Calculated properties

## hexagonal ZnTe [P63mc, no. 186]
GW (G₀W₀@HSE06) results
calculated VBM–CBM gap: 2.81 eV
observed: ZnTe (P63mc): band gap 2.3 eV (nanostructure, micro-photoluminescence of single nanowires at room temperature)